DFT results

According to detailed balance with unit sticking on optB88-vdW//rev-vdW-DF2, HCl adsorbate on IrSi(011) with Si termination, indexed with axes b < a < c (remark: the same calculation in rev-vdW-DF2 missed its lab check on binding energies) has a log10(k_des/s⁻¹) at 200 °C of 10.6, a log10(k_des/s⁻¹) at 300 °C of 11.2 and a log10(k_des/s⁻¹) at 400 °C of 11.6. According to r²SCAN+rVV10//rev-vdW-DF2, Al(CH₃)₂Br(ads) → Al(CH₃)Br(ads) + CH₃(ads) on γ-TiAl(110) with Al termination (remark: the same calculation in rev-vdW-DF2 missed its lab check; the saddle has no imaginary mode on a rigid slab; the slab's lower magnetic state isn't used; the top lies below the separated reactants or products) has a transition-state energy relative to the adsorbed reactant of 0.01 eV and a saddle-point energy with respect to the gaseous reactant of -1.50 eV. According to r²SCAN-D4//ωB97X-D3(BJ), the gas-phase dissociative electron attachment e⁻ + InMe2(OCH2CF3) → InMe(OCH2CF3)⁻ + CH3 (remark: not checked against measurements) has a thermochemical threshold at 0 K of 0.42 eV. At the HSE06 on r²SCAN+rVV10 geometries level, a freestanding (011)-oriented monoclinic HfO₂ (P21/c) thin film with a thickness of 8 cation layers (at +1.5% biaxial strain, bare) (remark: not checked against measurements; the k-mesh can miss a band edge) shows a depth of the bulk conduction band minimum below the mean vacuum level of the two faces of 1.31 eV. According to r2SCAN, an O vacancy near the interface of amorphous ZrO2 on amorphous SiO2 (1.2 Å into the amorphous ZrO2 from interface 1, total charge 0, reaction: the O vacancy + H2 → 2 H on its cations) (remark: one path at one site in one model; the bonds that change differ from those named; the H2 is bound to the site; may include a change elsewhere in the stack; not checked against measurements) has an activation barrier in the forward direction of 0.07 eV, a backward barrier of 1.64 eV and a reaction energy of -1.57 eV. At the optB88-vdW//r²SCAN+rVV10 level, an inhibitor layer of acetylacetone (enol) (bound by Hacac → C5H7O2* + ½ H2) on bare Ru(0001) (1.57 nm² cell) (remark: r2SCAN+rVV10 missed its lab check on layers' densities and losses) shows a differential adsorption reaction energy per molecule, 0 → 0.6 molecules/nm² (negative = exothermic) of -1.80 eV, a differential adsorption reaction energy per molecule, 0.6 → 1.3 molecules/nm² (negative = exothermic) of -1.80 eV, a differential adsorption reaction energy per molecule, 1.3 → 1.9 molecules/nm² (negative = exothermic) of -1.63 eV, a differential adsorption reaction energy per molecule, 1.9 → 2.5 molecules/nm² (negative = exothermic) of -0.73 eV and a differential adsorption reaction energy per molecule, 2.5 → 3.2 molecules/nm² (negative = exothermic) of -0.05 eV. According to LAK on r²SCAN geometries, an O atom (neighbours Ga at 1.90 Å (which has 3 O), In at 2.10 Å (4 O), In at 2.20 Å (6 O), Zn at 2.24 Å (4 O); 2.75 Å from the defect) at an O vacancy (charge +1; the missing O was bonded to 1 In, 1 Ga and 1 Zn; nearest metals Ga at 1.7 Å, In at 2.1 Å, Zn at 2.4 Å, In at 3.5 Å and In at 3.5 Å) in amorphous In-Ga-Zn-O (In:Ga:Zn = 1:1:4) (remark: not checked against measurements; a learned potential made the glass; it may ionize in a larger cell; this form is never the stable one in HSE06) has an isotropic component of the ¹⁷O hyperfine tensor of -53.8 MHz, a ¹⁷O HFC tensor principal value of least magnitude of -45.6 MHz, a ¹⁷O hyperfine principal value (intermediate in magnitude) of -46.0 MHz and an oxygen-17 principal hyperfine parameter A of largest magnitude of -69.8 MHz. At the r2SCAN level, an O atom (bonded to 2 Ga and 1 Zn; 2.99 Å from the defect) at an O vacancy (charge +2; the missing O was bonded to 3 In and 1 Ga; nearest metals In at 2.4 Å, In at 2.6 Å, Ga at 2.7 Å, In at 3.0 Å and Zn at 3.6 Å) in a-InGaZnO₄ (low density, 4.75 g/cc) (remark: such values missed their lab check; a learned potential made the glass; the structure isn't a minimum in HSE06; includes a lasting rearrangement of the glass) shows a C_Q(¹⁷O) of 4.75 MHz and an electric field gradient asymmetry parameter of 0.82. According to r²SCAN+rVV10//rev-vdW-DF2, Al(CH₃CH(CH₂)CH₃)2Cl/CoAl(110) (Al/Co termination) (remark: the same calculation in rev-vdW-DF2 missed its lab check; some starts fell apart, so it may be short-lived; the slab's lower magnetic state isn't used) has a ΔE_ads (negative for stable adsorption) of -2.32 eV and a formation energy relative to Al(s), CH₄(g), HCl(g) and H₂(g) of 2.30 eV. According to transition-state theory on rev-vdW-DF2//r²SCAN+rVV10 (no better than guessing on published processes), the initial uptake of MoO2Cl2 after the inhibitor bis(dimethylamino)dimethylsilane (100 Pa; a full layer wherever it stays) on bare Mo(110) surface versus the β-Si₃N₄(0001) surface with 6.0 OH per nm² and 6.0 NH per nm² (precursor at 10 Pa) (remark: this method missed its lab check on sticking probabilities; first steps on ideal surfaces, not a film's selectivity; the slab has a lower form; this approach missed its lab check on selectivity; uptake on Mo(110) is rough; uptake on hydroxylated Si3N4 may be too high) has a log10 of the uptake rate ratio, Mo(110) versus hydroxyl-terminated Si₃N₄, 550 °C of 12.8. According to r2SCAN, intermetallic CaAu₂ (Imma, orthorhombic) (axes a < b < c) has an a-axis lattice constant of 4.597 Å, a cell parameter along the b axis of 7.079 Å and a cell length c of 8.245 Å. Experimentally, it has a = 4.6, b = 7.085, c = 8.055 Å (diffraction, on the paper's own axes). According to HSE06 on r²SCAN geometries, an O atom (bonded to 1 In and 2 Ga; 2.63 Å from the defect) at interstitial H (charge -1; as a hydroxyl; nearest metals Ga at 2.4 Å, Ga at 2.5 Å, Ga at 2.9 Å, In at 3.1 Å and Ga at 3.3 Å) in amorphous In-Ga-Zn oxide (In:Ga:Zn = 1:4:1) (remark: such values missed their lab check; a learned potential made the glass; metals trap two of the electrons, and in HSE06 such forms are almost never as stable as charge +1) has a C_Q(¹⁷O) of 5.65 MHz. At the r²SCAN-D4/SMD//B3LYP-D4 level, Si-O bond breaking by HF in the water-solvated Si(CH₃)(OH)₂-OH cluster model of a low-permittivity organosilicate (3 further explicit waters, etchant at 1 mol/L, associative path) (remark: this method missed its lab check) shows a maximum Gibbs energy rise from the reactants or any minimum to a later transition state at 25 °C of 66.8 kJ/mol and a log10 of the Eyring rate constant per bond (s⁻¹) at 25 °C and 1 M etchant of 1.1. At the HSE06 on r²SCAN+rVV10 geometries level, tantalum-doped 2H-MoSe₂ (P63/mmc) at a doping level of 6.7×10²⁰ atoms/cm³ (4.17% Mo-site substitution) (bulk layered crystal, periodic array of neutral dopants, at the undoped r2SCAN+rVV10 lattice, no spin-orbit coupling) (remark: this method missed its lab check; the sampled k-points may miss some valleys) shows a m*_opt (undoped host + jellium, same hole concentration) of 0.884 mₑ and a ħω_p (unscreened, undoped host with jellium background, equal hole density) of 1.02 eV. At the PBE0-D3(BJ) level, the gas-phase reaction Hf(NMe2)3(OEt) → HfH(NMe2)3 + MeCHO (remark: not checked against measurements; the saddle lies below the separated products; a lower saddle may have been missed) shows a Δ‡H at 298 K (one step) of 212.2 kJ/mol and an activation entropy ΔS‡ at T = 298 K and p = 1 bar for a single step of -21 J/(mol K). At the HSE06 level, tetragonal P42/nmc Hf₀.₅Zr₀.₅O₂ with Y and W substituting 12.5% and 6.25% of the cations, respectively (stress-free, one quasi-random Hf13Zr13Y4W2O64 cell) (remark: the same calculation in r2SCAN+rVV10 missed its lab check; the tetragonal cell is distorted, and is tetragonal only on average) shows a tr(ε^S)/3 (static, relative) of 37.8, a lowest principal static dielectric constant at constant strain of 20.8, an intermediate principal static dielectric constant (strain-clamped) of 36.2 and a greatest principal value of the static relative permittivity tensor at zero strain change of 56.5. According to LAK on r²SCAN geometries, an O atom (bonded to 3 In and 1 Zn; 2.65 Å from the defect) at an O vacancy (charge 0; the missing O was bonded to 2 In and 2 Zn; nearest metals Zn at 1.7 Å, In at 2.0 Å, Zn at 2.3 Å, In at 2.5 Å and In at 3.2 Å) in amorphous In-Ga-Zn oxide (In:Ga:Zn = 3:1:2) (remark: such values missed their lab check; a learned potential made the glass; it may ionize in a larger cell) has a C_Q(¹⁷O) of -2.35 MHz. According to scalar-relativistic r²SCAN, an isolated Ir⁰–Pb⁰ atom pair (lowest electronic state found, relative to the separate atoms) (remark: not checked against measurements; lacks spin-orbit coupling, which matters here) has a potential energy of interaction with the atoms 2 Å apart of 0.220 eV, a potential energy of interaction with the atoms 2.2 Å apart of -2.839 eV and a potential energy of interaction with the atoms 2.4 Å apart of -3.664 eV. According to transition-state theory on HSE06-D3(BJ)//r²SCAN+rVV10, the reaction Ru(chd)(CO)2* + H2 → RuH(CO)2(chd·H)* (and then RuC8H10O2 leaves to the gas) on amorphous Si3N4 with 4.3 NH2 and 4.3 NH per nm², carrying the product of Ru(chd)(CO)3 → Ru(chd)(CO)2* + CO (1.16 nm² cell, gas at 10 Pa) (remark: not checked against measurements; its edge-sharing tetrahedra may be unusually reactive; one patch of a glass that a learned potential made; the slab has a lower form) has a log k (base 10, k in s⁻¹) for the surface reaction from the adsorbed state at 250 °C of 3.8. According to scalar-relativistic LDA, an isolated Ar⁰–Ge⁰ atom pair (lowest electronic state found, relative to the separate atoms) (remark: not checked against measurements) has a potential energy of interaction with the atoms 1.1 Å apart of 65.21 eV, a potential energy of interaction with the atoms 1.2 Å apart of 43.31 eV, a potential energy of interaction with the atoms 1.3 Å apart of 28.62 eV, a potential energy of interaction with the atoms 1.4 Å apart of 18.85 eV, a potential energy of interaction with the atoms 1.5 Å apart of 12.40 eV and a potential energy of interaction with the atoms 1.6 Å apart of 8.132 eV. According to r²SCAN+rVV10, the reaction GeCl2(g) + Cl* → GeCl3* (insertion in a surface bond) at a surface Si atom on Cl/Si(001)-(2×1) surface (2.36 nm² cell) has a transition-state shift in the cell's outward dipole with respect to the surface before the reaction step of -0.13 e Å, a Hirshfeld partial charge of the reacting Si at the TS of 0.06 e, a Hirshfeld partial charge of the reacting Cl at the TS of -0.09 e, a Hirshfeld partial charge of the reacting Ge at the TS of 0.27 e and a change in the cell's outward dipole (with the products adsorbed, from the surface before the step) of -0.10 e Å. According to HSE06 on r²SCAN+rVV10 geometries, polar orthorhombic (Pca21) HfO2 with Mn on 6.25% of the cation sites and compensating vacancies on 3.12% of the O sites (stress-free, one quasi-random Hf30Mn2O62 cell, uniform polarization reversal with the polar and spacer layers swapping roles) (remark: not checked against measurements) has a barrier height for polarization switching of 67.3 meV per formula unit. At the r²SCAN+rVV10 on rescaled rev-vdW-DF2 geometries level, substitutional Ni at a lattice site 4.0 Å below the ferromagnetic Co(0001) surface (remark: the same calculation in rev-vdW-DF2 missed its lab check on pure metals) shows a substitution energy (Ni taken from ferromagnetic solid Ni, Co returned to ferromagnetic solid Co) of -0.03 eV. According to rev-vdW-DF2//r²SCAN+rVV10, the etch step (*Si)SiCl3 + H(g) → *Si• + SiHCl3(g) (H• breaking the last Si-Si back bond; once the site has reacted with 2 Cl2) on Si₀.₅Ge₀.₅(100)-2×1 capped with one Cl per dimer atom (1.22 nm² cell) (remark: not checked against measurements; includes the strain of a crowded layer; one random arrangement of the alloy) has an E_ads before reaction (negative = bound) of -0.07 eV. According to ωB97M-V//ωB97X-D3(BJ), the dissociative (e,2e) reaction of gas-phase B(SiH₃)Cl₂ leading to neutral B(SiH₃)Cl and the Cl⁺ ion (remark: not checked against measurements) has a thermochemical threshold at 0 K of 18.11 eV. According to DD-RSH-CAM, Ba on the Ge site (Ba_Ge) in ordered Ge₀.₂₅Si₀.₇₅ (P4̄m2, tetragonal) (an ordered alloy) (remark: a further charge may be stable; this method missed its lab check) has an upper limit of the stable charge-state range of 0.00 e. According to LAK, an O vacancy in a stack of amorphous Al2O3 between W(110) electrodes (8.4 Å from the electrode's outer plane at interface 2, in the amorphous Al2O3, at a site bonded to 3 Al, 8.8×10¹³ per cm²) (remark: one site in one model; includes a wider rearrangement of the stack; a lone defect's would differ; not checked against measurements) has a formation energy with E_F at the electrode Fermi level, relative to O₂ molecules of 6.72 eV, a ΔE_scav for O from this site to an interstitial position in the bulk-like part of the electrode (< 0 favourable) of 7.46 eV and a ΔE(O: this site → nearer interface), negative if favorable of 2.53 eV. At the detailed balance with unit sticking on optB88-vdW//rev-vdW-DF2 level, CpH adsorbed on Co/Si-terminated CoSi(100) (remark: the same calculation in rev-vdW-DF2 missed its lab check on binding energies) shows a log10(k_des/s⁻¹) at 200 °C of 3.4, a log10(k_des/s⁻¹) at 300 °C of 6.0 and a log10(k_des/s⁻¹) at 400 °C of 7.8. According to ωB97X-D3(BJ), gaseous SiOF(OH)⁻ (doublet, anion of: fluoro(hydroxo)oxosilicon) has a ZPVE of 0.536 eV, a lowest harmonic vibrational frequency of 216 cm^-1 and a harmonic wavenumber of the highest-frequency mode of 3873 cm^-1. At the r2SCAN level, the O–vacancy complex in molybdenum (Mo) (Im3̄m, cubic) (O next to 5 Mo) shows a ħω_min of the three O normal modes (frozen host) of 45 meV, a second-lowest of the three local vibrational mode energies of O (host atoms fixed) of 45 meV and a highest of the three localised-mode energies of oxygen (frozen host) of 64 meV. According to RPBE//rev-vdW-DF2, H–Si bond cleavage in adsorbed SiH on Rh(111), leaving H* and Si* (remark: the saddle is mainly another motion than the bond's breaking) has a transition-state energy relative to the adsorbed reactant of 0.62 eV. According to LAK on r²SCAN geometries, a Zn atom (bonded to 4 O; 3.99 Å from the defect) (the higher in coupling of 2 such) at an O vacancy holding one H (charge -1; as H on metal; the missing O was bonded to 1 In and 3 Zn; nearest metals Zn at 1.5 Å, Zn at 1.7 Å, Zn at 1.8 Å, Zn at 2.6 Å and Zn at 2.9 Å) in a-In-Zn-O (cation ratio In:Zn = 1:3) (remark: such values missed their lab check; a learned potential made the glass; metals trap two of the electrons, and in HSE06 such forms are almost never as stable as charge +1) has a zinc-67 quadrupolar coupling C_Q of -18.8 MHz.